formula & symmetry & system & theory & calculated energy band gap [eV] & lab value \\
\hline
phosphorus(III) fluoride & Ama2 & - & HSE06+D3 & 7.3 & - \\
Cd$_2$PbRb$_2$Se$_4$ & C2/m & at 4 GPa & LDA & 1.0 & - \\
Sn$_3$HfS$_7$Se & R3m & - & r2SCAN & 0.9 & - \\
RuLaSi$_2$ & Cmcm & - & HSE12s & 0.0 & - \\
MoHfO$_5$ & Amm2 & at 2 GPa & PBEsol & 0.0 & - \\
AuAg$_3$O$_6$ & P1 & - & HSE12 & 2.2 & - \\
Ga$_5$P$_3$As$_2$ & C2 & strained +3.38% in shear between [010] and [001] & GLLB-SC & 1.7 & unstrained GaAs0.4P0.6 (alloy, F-43m): band gap = 2.1 eV (300 K) \\
GaBP$_2$ & P3m1 & +1.6% equibiaxial strain in (11$\bar{2}$0), other strain components zero & v2-sregTM & 0.3 & - \\